First-principles data

Compound, Symmetry, Case, Theory, Result, lab value
W₂AuAl₅, P4/mmm, at 15 GPa, LDA, density of states within about 0.2 eV of the Fermi level 0.203 states/eV per atom, -
SnCuPF, P4/mmm, +4.5% shear strain between [001] and [100], LAK, density of states within about 0.2 eV of the Fermi level 0.130 states/eV per atom, -
MnRuCo2Pt2Ni2, P4/mmm, -1.2% biaxial strain in the (001) plane, GGA-PBE, lattice constant a 3.734 Å; lattice constant c 14.63 Å; density 12.72 g/cm³; mean distance to the nearest neighbour 2.538 Å; shortest distance from Ru to its first shell of neighbours 2.462 Å; longest distance from Ru to its first shell of neighbours 2.763 Å, -
Pb₂ZrSnO₆, Amm2, -3% biaxial strain in the (100) plane, MACE-MPA-0 (machine-learned potential), "energy relative to the unstrained cell 21.50 meV/atom; mean in-plane stress, positive in tension -8.426 GPa", -
Hf2S3Se, Cm, on the lattice of Mo2S3Se, rev-vdW-DF2, density of states within about 0.2 eV of the Fermi level 0.352 states/eV per atom, -
α-GeS, -, -, rev-vdW-DF2, lattice constant a 10.60 Å; lattice constant b 3.687 Å; lattice constant c 4.280 Å; density 4.157 g/cm³; mean distance to the nearest neighbour 2.458 Å; shortest distance from S to its first shell of neighbours 2.458 Å, "a = 10.44, b = 3.65, c = 4.3 Å (diffraction, on the paper's own axes), density = 4.2 g/cm³ (orthorhombic, B16 type)"
rock salt KBr, Fm-3m, at 1 GPa, rSCAN, hole mass (harmonic mean over directions) 1.267 m_e, -
RuNiCl₆, -, two-dimensional crystal, GGA-PBEsol, computed smallest direct gap 0.441 eV, -